Crystal, Symmetry, Case, observed, Method, Work function [eV]
theta-TaN, P-6m2, "(11-20) surface, 8.8 Å film", "TaN (phase not stated): work function = 4.3 eV (film, approximate, gate metal)", PW91, 4.05
TaAs2, C2/m, "(110) surface, 9.3 Å film", -, PBEsol, 5.08
vanadium diselenide (VSe₂), "P3̄m1, No. 164", "two-dimensional structure, 1 ML", "VSe2 (P-3m1): work function = 5 eV (film, 1 layer, 300 K, synchrotron photoemission)", vdW-DF, 5.34
Hf2ZrS2Se4, -, "Nb substituting for Hf (next to 1 S and 5 Se) in a sheet, 1 in 6", -, r2SCAN, 5.34